Computed values

vanadium telluride (VTe2) (space group R3m, #160); HSE06+D3(BJ); largest spin moment on one atom: 1.448 μB
sodium lithium neptunium oxide (Na2Li2NpO5) (space group Cm, #8); r²SCAN; largest spin moment on one atom: 1.247 μB
Rb2Cu2Mn2Te3S (space group C2); GGA-PBEsol (remark: not the ground state); largest spin moment on one atom: 4.064 μB; energy of mixing from RbCuMnTe2 and RbCuMnS2 in the I-4m2 structure: 14.04 meV/atom
hafnium tungsten titanium oxide (Hf2WTiO8) (space group Pm, #6), point defect Cl_O (site 6 of 8), sublattice concentration 1/16; HISS; largest spin moment on one atom: 1.570 μB
CmCl3 (0001) surface (space group P6_3/m, #176), slab thickness = 10.3 Å; GGA-PBEsol; largest spin moment on one atom: 6.715 μB
potassium iron oxide (KFeO2) (space group I-42d, #122); PBEsol+U; largest spin moment on one atom: 4.051 μB; vs experiment: KFeO2 (Pbca): ordered moment = 3.91 μB (for Fe, neutron powder diffraction)
Mn2GeI6 (space group P-31m, #162), isolated sheet, 1 ML; r²SCAN (remark: not the ground state); largest spin moment on one atom: 4.633 μB
CaInVF6 (space group P312); r²SCAN; largest spin moment on one atom: 1.853 μB
Cs2CO3 (space group P2_1/c, #14), neutral point defect V_Cs (12-fold site), 24 atoms per supercell; DFT-LDA; largest spin moment on one atom: 0.095 μB
σ-Ni2P2O7; r²SCAN (remark: not the ground state); largest spin moment on one atom: 1.730 μB
H4MnO2Cl2 (space group C2/m, #12); rev-vdW-DF2 (remark: not the ground state); largest spin moment on one atom: 4.463 μB
AsOF (space group Cc, #9), point defect Si_As, sublattice concentration 1/12; r²SCAN+rVV10 (remark: doubtful: differences from other cells or methods may come from unequal k-meshes, smearings or other settings); largest spin moment on one atom: 0.144 μB
6H-perovskite Ba3CaRu2O9; N12 (remark: not the ground state; doubtful: a missing or small moment may come from starting with too little spin, or none); largest spin moment on one atom: 1.195 μB
SrNi2As2O8 (space group R-3, #148); LDA+U; largest spin moment on one atom: 1.699 μB
orthorhombic LuFeO3 (001) surface (space group Pnma, #62), slab thickness = 10.1 Å; HSE; largest spin moment on one atom: 4.161 μB
gold cobalt oxide (AuCoO2) (space group R-3m, #166), (11-20) surface, slab thickness = 4.3 Å; r²SCAN; largest spin moment on one atom: 2.653 μB